Formula  Symmetry  System  Method  Result  measured
BaCaHf₂O₆  P4/mmm, tetragonal  -  PBE  electron effective mass m* 0.49 m0  -
MgZnGe2O6  Cm  -  MACE-MPA-0 (machine-learned potential)  GH 55.74 GPa; aggregate Young's modulus Y (VRH) 143.5 GPa; Voigt-Reuss-Hill Poisson ratio ν_VRH 0.287; longitudinal wave speed cL in a polycrystal 6.249 km s⁻¹; transverse sound velocity vt of the polycrystalline aggregate 3.416 km s⁻¹; Debye temperature from elastic wave velocities 502.4 K  -
Mn₃GaN (manganese gallium nitride)  Pm3̄m, cubic  non-spin-polarized  r2SCAN  D(E) averaged from about 0.4 eV below to about 0.4 eV above EF 1.312 states/eV per atom  -
wurtzite gallium phosphide  P6₃mc, hexagonal  -  r2SCAN  cell volume per atom 20.2 Å³/atom  GaP (F-43m): volume = 20.24 Å³/atom (diffraction)